Computed values

* Hf2N2Se (space group C2/m, no. 12): hybrid DFT (HSE06) unit-cell parameter a 3.609 angstrom, c 6.629 angstrom, density ρ 10.30 g cm⁻³, mean nearest-neighbour (NN) spacing 2.282 angstrom, average distance between Hf and its 4 nearest neighbours 2.135 angstrom
* PtTe2 (space group P-3m1), +1% uniaxial strain along [11-20]: DFT (r2SCAN) unit-cell parameter a 4.048 angstrom, c 5.479 angstrom, density ρ 9.557 g cm⁻³, mean nearest-neighbour (NN) spacing 2.704 angstrom, shortest center-to-vertex distance in the Pt coordination polyhedron 2.704 angstrom, longest Pt–neighbour distance in the first coordination sphere 2.714 angstrom; vs observed: unstrained PtTe2 (moncheite, P-3m1): density 10.16 g/cm³; unstrained PtTe2 (trigonal 1T (CdI2 type), P-3m1): a = 4.025, c = 5.224 Å (single crystal, X-ray diffraction)
* perovskite YRuO3, (010) plane strained biaxially by +1.6%: DFT-PBEsol unit-cell parameter a 5.911 angstrom, b-axis lattice constant 7.382 angstrom, c 5.200 angstrom, density ρ 6.965 g cm⁻³, mean nearest-neighbour (NN) spacing 2.079 angstrom, shortest center-to-vertex distance in the Ru coordination polyhedron 2.003 angstrom; vs observed: YRuO3 (Pnma): a = 5.825, b = 7.554, c = 5.209 Å (300 K, synchrotron X-ray powder refinement, on the paper's own axes)
* Ba2NH (space group R3m, no. 160): hybrid DFT (HSE06) unit-cell parameter a 3.936 angstrom, c 21.07 angstrom, density ρ 5.104 g cm⁻³, mean nearest-neighbour (NN) spacing 2.791 angstrom
* Sc3HfCu2 (space group P4/mmm, no. 123): DFT (r2SCAN) unit-cell parameter a 3.212 angstrom, c 11.06 angstrom, density ρ 6.409 g cm⁻³, mean nearest-neighbour (NN) spacing 2.865 angstrom, average distance between Hf and its 12 nearest neighbours 3.204 angstrom
* LaRuAsO (space group P4/nmm, no. 129): DFT-PBEsol unit-cell parameter a 4.093 angstrom, c 8.419 angstrom, density ρ 7.792 g cm⁻³, mean nearest-neighbour (NN) spacing 2.391 angstrom; vs observed: a = 4.119 Å
* ordered CdS0.25Se0.75 (space group Pm, no. 6), (001) plane strained biaxially by -1.6%: hybrid DFT (HSE06) unit-cell parameter a 6.898 angstrom, b-axis lattice constant 4.232 angstrom, c 7.582 angstrom, density ρ 5.391 g cm⁻³, mean nearest-neighbour (NN) spacing 2.593 angstrom, shortest center-to-vertex distance in the S coordination polyhedron 2.542 angstrom
* TiPtHg (space group P4/nmm, no. 129): DFT (r2SCAN) unit-cell parameter a 3.356 angstrom, c 9.475 angstrom, density ρ 13.81 g cm⁻³, mean nearest-neighbour (NN) spacing 2.741 angstrom, shortest center-to-vertex distance in the Pt coordination polyhedron 2.625 angstrom, longest Pt–neighbour distance in the first coordination sphere 2.972 angstrom
* CdZn3Se2Te2 (space group Pm), -3.6% biaxial strain in the (010) plane: hybrid DFT (HSE06) unit-cell parameter a 7.119 angstrom, b-axis lattice constant 4.398 angstrom, c 7.144 angstrom, density ρ 5.690 g cm⁻³, mean nearest-neighbour (NN) spacing 2.496 angstrom, shortest center-to-vertex distance in the Se coordination polyhedron 2.418 angstrom
* BaSrCrTaO6 (space group F-43m, no. 216), under 2 GPa: hybrid DFT (HSE06) (remark: not the ground state) unit-cell parameter a 7.934 angstrom, density ρ 7.365 g cm⁻³, mean nearest-neighbour (NN) spacing 2.144 angstrom, shortest center-to-vertex distance in the O coordination polyhedron 1.978 angstrom, longest O–neighbour distance in the first coordination sphere 1.989 angstrom, relative volume change -1.079 %
* AlBAs2 (space group R3m), -1% uniaxial strain along [1-100]: DFT (r2SCAN) unit-cell parameter a 3.669 angstrom, c 18.60 angstrom, density ρ 4.284 g cm⁻³, mean nearest-neighbour (NN) spacing 2.178 angstrom, shortest center-to-vertex distance in the As coordination polyhedron 2.076 angstrom, longest As–neighbour distance in the first coordination sphere 2.461 angstrom
* BaSrNi4 (space group Immm): DFT (r2SCAN) unit-cell parameter a 3.975 angstrom, b-axis lattice constant 6.885 angstrom, c 9.069 angstrom, density ρ 6.151 g cm⁻³, mean nearest-neighbour (NN) spacing 2.598 angstrom
* Nowotny–Juza LiMgAs: DFT (r2SCAN) unit-cell parameter a 6.157 angstrom, density ρ 3.021 g cm⁻³, mean nearest-neighbour (NN) spacing 2.666 angstrom, average distance between As and its 8 nearest neighbours 2.666 angstrom; vs observed: a = 6.21 Å
* ordered Ga0.25Al0.75N (space group C2/m, no. 12): hybrid DFT (HSE06) unit-cell parameter a 9.564 angstrom, b-axis lattice constant 2.883 angstrom, c 4.996 angstrom, density ρ 5.060 g cm⁻³, mean nearest-neighbour (NN) spacing 2.023 angstrom, conventional-cell β 100.0 °
* FeP4 (space group C2221): hybrid DFT (HSE06) unit-cell parameter a 4.973 angstrom, b-axis lattice constant 10.17 angstrom, c 5.511 angstrom, density ρ 4.286 g cm⁻³, mean nearest-neighbour (NN) spacing 2.169 angstrom; vs observed: a = 5.005, b = 10.213, c = 5.53 Å (diffraction, on the paper's own axes), density 4.22 g/cm³ (orthorhombic high-pressure (p), 298 K, X-ray density)
* VTe2 (space group P-6m2, no. 187), (0001) plane strained biaxially by -1%: r2SCAN+rVV10 unit-cell parameter a 3.568 angstrom, c 21.73 angstrom, density ρ 6.363 g cm⁻³, mean nearest-neighbour (NN) spacing 2.699 angstrom, shortest center-to-vertex distance in the V coordination polyhedron 2.699 angstrom, longest V–neighbour distance in the first coordination sphere 2.699 angstrom
* TiGeSi (space group C2/c, no. 15): DFT (r2SCAN) unit-cell parameter a 4.901 angstrom, b-axis lattice constant 8.438 angstrom, c 4.962 angstrom, density ρ 5.521 g cm⁻³, mean nearest-neighbour (NN) spacing 2.572 angstrom, conventional-cell β 119.4 °
* ordered Sn0.3Si0.7 (space group I-4m2, no. 119): DFT (r2SCAN) unit-cell parameter a 4.061 angstrom, c 29.13 angstrom, density ρ 3.822 g cm⁻³, mean nearest-neighbour (NN) spacing 2.470 angstrom, shortest center-to-vertex distance in the Si coordination polyhedron 2.404 angstrom, longest Si–neighbour distance in the first coordination sphere 2.561 angstrom
* Fe4CoSn (space group P4/mmm, no. 123): DFT (r2SCAN) unit-cell parameter a 3.053 angstrom, c 8.489 angstrom, density ρ 8.418 g cm⁻³, mean nearest-neighbour (NN) spacing 2.541 angstrom, average distance between Sn and its 14 nearest neighbours 2.844 angstrom
* Mg2Cd2Hg2TeS5 (space group C2): hybrid DFT (HSE06) unit-cell parameter a 5.968 angstrom, b-axis lattice constant 17.66 angstrom, c 5.967 angstrom, density ρ 5.085 g cm⁻³, mean nearest-neighbour (NN) spacing 2.532 angstrom, conventional-cell β 90.31 °
* chalcopyrite-type ZnSnP2: DFT (r2SCAN) unit-cell parameter a 5.648 angstrom, c 11.32 angstrom, density ρ 4.526 g cm⁻³, mean nearest-neighbour (NN) spacing 2.414 angstrom, shortest center-to-vertex distance in the P coordination polyhedron 2.379 angstrom, longest P–neighbour distance in the first coordination sphere 2.519 angstrom; vs observed: a = 5.651 Å, density 4.53 g/cm³ (chalcopyrite, from lattice constants)
* Ga2PN (space group P4/mmm, no. 123), (001) plane strained biaxially by +1.2%: DFT (r2SCAN) unit-cell parameter a 3.397 angstrom, c 4.696 angstrom, density ρ 5.651 g cm⁻³, mean nearest-neighbour (NN) spacing 2.348 angstrom, shortest center-to-vertex distance in the P coordination polyhedron 2.348 angstrom, longest P–neighbour distance in the first coordination sphere 2.402 angstrom
* ordered Zr0.5Ti0.5PtSi (space group P-4m2, no. 115), (001) plane strained biaxially by -4.5%: DFT (r2SCAN) unit-cell parameter a 4.045 angstrom, c 6.327 angstrom, density ρ 9.390 g cm⁻³, mean nearest-neighbour (NN) spacing 2.552 angstrom, shortest center-to-vertex distance in the Pt coordination polyhedron 2.519 angstrom, longest Pt–neighbour distance in the first coordination sphere 2.618 angstrom
* LiSrZnF6 (space group P312, no. 149): DFT (r2SCAN) unit-cell parameter a 5.133 angstrom, c 5.235 angstrom, density ρ 3.808 g cm⁻³, mean nearest-neighbour (NN) spacing 1.999 angstrom, shortest center-to-vertex distance in the Li coordination polyhedron 1.991 angstrom, longest Li–neighbour distance in the first coordination sphere 1.991 angstrom
* LN-type ZnTiO3: DFT (r2SCAN) unit-cell parameter a 5.083 angstrom, c 13.75 angstrom, density ρ 5.222 g cm⁻³, mean nearest-neighbour (NN) spacing 1.889 angstrom, shortest center-to-vertex distance in the Ti coordination polyhedron 1.858 angstrom, longest Ti–neighbour distance in the first coordination sphere 1.858 angstrom; vs observed: a = 5.095, c = 13.718 Å (LiNbO3 type); ZnTiO3 (R-3): density 5.12 g/cm³ (298 K)
* delafossite LuAgO2 (space group R-3m): hybrid DFT (HSE06) unit-cell parameter a 3.427 angstrom, c 18.66 angstrom, density ρ 8.261 g cm⁻³, mean nearest-neighbour (NN) spacing 2.109 angstrom, average distance between Ag and its 2 nearest neighbours 2.066 angstrom; vs observed: a = 3.409, c = 18.588 Å (powder XRD)
* antifluorite Mg2Sn: DFT-PBEsol unit-cell parameter a 6.741 angstrom, density ρ 3.627 g cm⁻³, mean nearest-neighbour (NN) spacing 2.919 angstrom, average distance between Sn and its 8 nearest neighbours 2.919 angstrom; vs observed: a = 6.779 Å (cubic), density 3.6 g/cm³ (antifluorite)
* KZrPO5 (space group C2/c, no. 15): DFT (r2SCAN) unit-cell parameter a 7.025 angstrom, b-axis lattice constant 9.203 angstrom, c 7.554 angstrom, density ρ 3.648 g cm⁻³, mean nearest-neighbour (NN) spacing 1.772 angstrom, conventional-cell β 115.9 °
* MgAl5 (space group P1, no. 1): DFT-PBEsol unit-cell parameter a 2.903 angstrom, b-axis lattice constant 5.500 angstrom, c 6.948 angstrom, density ρ 2.566 g cm⁻³, mean nearest-neighbour (NN) spacing 2.825 angstrom
* Te2O2I7Br (space group P1): rVV10 unit-cell parameter a 8.027 angstrom, b-axis lattice constant 8.138 angstrom, c 8.301 angstrom, density ρ 4.604 g cm⁻³, mean nearest-neighbour (NN) spacing 2.524 angstrom
* Sn3Si2Ge (space group Cm, no. 8): DFT (r2SCAN) unit-cell parameter a 7.420 angstrom, b-axis lattice constant 12.74 angstrom, c 4.276 angstrom, density ρ 4.873 g cm⁻³, mean nearest-neighbour (NN) spacing 2.513 angstrom, average distance between Sn and its 4 nearest neighbours 2.689 angstrom
* ordered Hf0.5Ti0.5SnC2 (space group P3m1, no. 156), (11-20) plane strained biaxially by -1%: DFT (r2SCAN) unit-cell parameter a 3.502 angstrom, c 11.31 angstrom, density ρ 7.011 g cm⁻³, mean nearest-neighbour (NN) spacing 2.111 angstrom, shortest center-to-vertex distance in the Hf coordination polyhedron 2.146 angstrom, longest Hf–neighbour distance in the first coordination sphere 2.158 angstrom